Task: estimate the r²SCAN result for the (110) surface of α-BiLi (slab thickness = 14.1 Å).
Answer: E_vac − EF 3.87 eV

Q: What does PBEsol give for the (100) surface of VNbO4 (vanadium niobium oxide) (I-4m2, #119) (slab thickness = 3.9 Å)?
A: The E_vac − EF is 4.62 eV.

Q: What does PBE give for the (11-20) surface of FePtNi2 (P-6m2) (5.3 Å film)?
A: The E_vac − EF is 4.64 eV.

Q: What does PBE give for a Sb substitutional on Ta (SbTa) in a sheet of tantalum diselenide (TaSe2) (doped with 14.3% antimony)?
A: The E_vac − EF is 5.37 eV.

Task: estimate the r²SCAN result for the (110) surface of ScTaGe4 (scandium tantalum germanide) (F222, #22) (slab thickness = 6.6 Å).
Answer: E_vac − EF 4.60 eV

Q: What does PBE give for the (110) surface of rock-salt scandium monosulfide (slab thickness = 10.9 Å)?
A: The E_vac − EF is 3.02 eV.

Q: What does PBE+D3(BJ) give for a sheet of Hf2P3I3 (Pm) (1 layer) (remark: doubtful)?
A: The E_vac − EF is 4.19 eV.

Q: What does PBE give for the (10-10) surface of Rh-Pt compound RhPt (R-3m, #166) (slab thickness = 6.3 Å)?
A: The E_vac − EF is 5.14 eV.

Q: What does PBEsol give for a (110) film of Sr-Mg-Sc-Cd compound SrMgScCd (film thickness ~8 Å)?
A: The E_vac − EF is 3.18 eV.

Task: estimate the optB86b-vdW result for the (001) surface of HfTa2Ge2Si4 (C222) (13.4 Å film).
Answer: E_vac − EF 4.42 eV

Task: estimate the PBE result for a sheet of AsFe2PTe6 (remark: doubtful).
Answer: E_vac − EF 4.70 eV

Task: estimate the r²SCAN result for the (010) surface of Co-Ni-Cu-Al compound CoNiCuAl3 (Amm2, #38) (slab thickness = 4.1 Å).
Answer: E_vac − EF 4.81 eV

Q: What does PBE give for the (110) surface of Co-Ni-Cu compound CoNi2Cu (P4mm, #99) (slab thickness = 5.3 Å)?
A: The E_vac − EF is 4.76 eV.

Task: estimate the PBE+D3(BJ) result for a sheet of nickel selenide (NiSe) (P4/nmm, #129) (1-layer-thick film) (remark: doubtful).
Answer: E_vac − EF 4.55 eV

Q: What does PBEsol give for a sheet of HfZrTaSe6 (hafnium zirconium tantalum selenide)?
A: The E_vac − EF is 5.01 eV.

Task: estimate the PBE result for a sheet of MoSTe3W (remark: doubtful).
Answer: E_vac − EF 4.92 eV

Task: estimate the WC result for the (10-10) surface of NiAs-type CuSn (P6_3/mmc, #194) (slab thickness = 14.1 Å).
Answer: E_vac − EF 4.26 eV

Task: estimate the PBE result for the (110) surface of Co-Pt-Pd compound Co2PtPd (Pmmm, #47) (slab thickness = 8.7 Å).
Answer: E_vac − EF 5.05 eV

Task: estimate the rev-vdW-DF2 result for a sheet of GeSb2SeTe3 (R3m, #160) (thickness of 2 layers) (remark: doubtful).
Answer: E_vac − EF 4.22 eV

Task: estimate the r2SCAN+rVV10 result for a sheet of Nb4S2SeTe5 (remark: doubtful).
Answer: E_vac − EF 5.17 eV

Q: What does revPBE give for a (11-20) film of Sr-La compound SrLa (approx. thickness 12 Å, Ca instead of the outermost Sr)?
A: The E_vac − EF is 1.57 eV.

Task: estimate the r2SCAN+rVV10 result for a sheet of niobium diselenide (NbSe2) (P6_3/mmc, #194) (thickness of 2 layers).
Answer: E_vac − EF 5.78 eV
As measured, NbSe2 (P63/mmc) has a work function of 5.9 eV.

Q: What does r²SCAN give for the (100) surface of Bi-Pd compound Bi2Pd (I4/mmm, #139) (slab thickness = 8.4 Å)?
A: The E_vac − EF is 4.27 eV.

Task: estimate the r2SCAN+D3(BJ)-ATM result for the (100) surface of AsNbSi (P4/nmm, #129) (slab thickness = 10.4 Å).
Answer: E_vac − EF 4.47 eV